## orthorhombic AlNOZn (Pmc21, No. 26)
HSE06 results
computed VBM–CBM gap: 2.51 eV

## La3MgO (Pm-3m)
r2SCAN+rVV10 results
D_calc: 5.72 g/cm³
energy relative to competing phases: -32 meV per atom
E_coh: 4.80 eV/atom
Fermi-level density of states: 0.70 per eV per atom

## monoclinic OTa6 (C2/m, No. 12)
r2SCAN results
volume: 16.3 Å^3/atom

## monoclinic FePS (P21/c, No. 14)
r2SCAN results
volume: 13.0 Å^3/atom

## trigonal Gd2O2Se (P-3m1, No. 164)
r2SCAN results
maximum local magnetic moment: 6.86 μ_B
saturation magnetisation μ_0M_s: 0.00 T
energy gain of the FM state over the most stable alternative spin configuration: -6 meV per magnetic atom

## Hf3Co8Cu (R3m), transition: Curie
r2SCAN linear response results
T_C^MFA (linear response): 1169 K
paramagnetic Curie temperature θ_p from linear-response theory: 1165 K
linear-response magnon bandwidth W: 766 meV
magnon stiffness (linear response): 341 meV Å²

## tetragonal O5Rb4Te (I4, No. 79)
Boltzmann equation in r2SCAN results
⟨Γ/ω⟩ (phonon BTE, r2SCAN, 300 K): 45.99 %

## rhombohedral F7Lu2Na (10-11) surface (R-3m, No. 166)
r2SCAN results
surface energy σ: 0.53 J/m²

## Mg3HgSe4 (I-42m)
r2SCAN+rVV10 results
volume: 26.7 Å^3/atom

## trigonal CaN3Ti2 (P-3m1, No. 164)
anisotropic Eliashberg theory in PBEsol results
superconducting transition temperature from anisotropic Eliashberg theory: 6.9 K

## rhombohedral O9Sc4Sr3 (R3, No. 146)
r2SCAN results
compression modulus: 133 GPa

## tetragonal Tc3Ti2 (I4/mmm, No. 139)
r2SCAN results
G-modulus: 114 GPa
E: 293 GPa

## cubic LiOsSc2 (Fm-3m, No. 225)
r2SCAN results
transport spin polarization (negative if minority spins dominate): 0.00 %
lowest Drude plasma frequency in any crystal direction: 4.36 eV
ω_p (maximum over directions): 4.36 eV
ρλ: 11.1 10⁻¹⁶ Ω m²
(ρλ)_min (best transport axis): 11.1 10⁻¹⁶ Ω m²
resistivity scaling figure of merit ρ_0 × λ (worst axis): 11.1 10⁻¹⁶ Ω m²

## cubic CSnY3 (Pm-3m, No. 221)
the Boltzmann equation for a metal (on r2SCAN's electron-phonon coupling, with PBEsol's spin-orbit correction) results
electron mean free path at 300 K: 7.0 nm
phonon-limited electrical resistivity at 300 K: 33.42 μΩ-cm
r2SCAN square-wire resistivity ρ (w = 8 nm, T = 300 K, any SOC correction included): 69.1 μΩ-cm
r2SCAN Drude scattering time τ of electrons at 300 K, including any SOC correction: 14.9 fs
resistivity along the most resistive direction divided by that along the least resistive (r²SCAN, any spin-orbit correction included): 1.00
phonon-limited resistivity at 300 K along the most conductive direction (r2SCAN, with any spin-orbit correction): 33.42 μΩ-cm

## Al2Ge2O7 (C2/c)
HSE06 results
enthalpy of formation: -2.36 eV/atom

## YTi2Fe9 (R-3m)
r2SCAN results
magnetization M: 1.47 μB/atom

## tetragonal CdSnTe4Tl2 (I-42m, No. 121)
r2SCAN+rVV10 results
volume: 32.7 Å^3/atom
experimental value: volume = 32.02 Å³/atom (175 K, diffraction)

## monoclinic Ba3BrO2 (11-1) surface (P21/m, No. 11)
r2SCAN results
surface energy σ: 0.27 J/m²

## orthorhombic O6Rh2Te (Pnnm, No. 58)
r2SCAN+U results
enthalpy of formation: -1.09 eV/atom

## forsterite (Mg2O4Si) (Pnma, No. 62)
r2SCAN+rVV10 results
lattice thermal conductivity along the most conductive direction at 300 K (BTE, r2SCAN): 15.25 W/(m·K)

## ordered chalcopyrite P2SnZn
Boltzmann equation in r2SCAN results
off-diagonal share of the lattice thermal conductivity at 300 K from r2SCAN Boltzmann transport: 0.46 %
ratio of maximum to minimum directional lattice thermal conductivity at 300 K from the Boltzmann transport equation with the r2SCAN functional: 1.03
lowest directional κ_L at 300 K (r2SCAN, phonon BTE): 37.75 W/(m·K)
⟨Γ/ω⟩ (phonon BTE, r2SCAN, 300 K): 0.36 %
r²SCAN-calculated mean κ_ph at 300 K: 38.1 W/(m·K)
experimental value: thermal conductivity = 4.2 W/(m K) (polycrystal, 300 K, flash thermal diffusivity)

## orthorhombic P2S3 (001) surface (Pnma, No. 62)
r2SCAN+rVV10 results
remark: perhaps lowered by a distortion
surface energy σ: 0.23 J/m²

## rhombohedral SSe3Zn4 (R3m, No. 160)
AMSET without the carriers' screening of phonons (r2SCAN's bands fitted to HSE06's, with spin-orbit coupling) results
polar optical phonon (POP) fraction of intrinsic electron scattering at 900 K: 95 %
n-type power factor anisotropy at 900 K (AMSET, best-axis peak over worst-axis value at the same doping): 1.0
AMSET-calculated best-axis power factor (PF) at 900 K, maximized over electron concentration: 4.9 μW/(cm K²)
AMSET n-type conductivity at 900 K for n = 10¹⁹ cm⁻³: 96 S/cm
AMSET-calculated mobility at 900 K for an electron concentration of 10¹⁹ cm⁻³: 60 cm²/Vs

## orthorhombic K2O3Ti (Cmcm, No. 63)
r2SCAN results
compression modulus: 62 GPa

## rhombohedral CaF6Ni (R-3, No. 148)
r2SCAN results
computed smallest valence-to-conduction band separation at the same k-point: 2.40 eV

## tetragonal O4SnSr2 (P42/ncm, No. 138)
r2SCAN results
lattice thermal conductivity along the most conductive direction at 300 K (BTE, r2SCAN): 2.74 W/(m·K)

## monoclinic Bi2O4Sr (C2/m, No. 12)
HSE06+D3 results
highest Γ-point phonon frequency without LO–TO splitting (HSE06): 701 cm-1
HSE06-calculated ratio of the strongest infrared line's strength to the summed strength of all lines: 30 %
HSE06 integrated intensity of the strongest infrared band: 1714 km/mol per formula unit
total IR intensity per unit volume (HSE06): 47.82 km/mol per Å³
HSE06 frequency of the most intense IR mode: 220 cm-1

## monoclinic Ge2Lu2O7 (C2/m, No. 12)
r2SCAN results
electronic contribution to the dielectric constant from r2SCAN: 3.33

## orthorhombic Co3TlZr3 (Cmcm, No. 63)
anisotropic Eliashberg theory in PBEsol results
superconducting transition temperature from anisotropic Eliashberg theory: 2.0 K

## RuIn3 (P42/mnm), (212) surface
r2SCAN results
remark: may be polar
surface energy σ: 1.17 J/m²

## Sr4GeN4 (C2/c), (021) surface
r2SCAN results
surface energy σ: 0.74 J/m²

## tetragonal CuGaHg2S4 (I-4, No. 82)
HSE06 results
computed smallest valence-to-conduction band separation at the same k-point: 1.02 eV
computed E_g^SOC: 1.01 eV
D_calc: 6.21 g/cm³
energy relative to competing phases: 7 meV per atom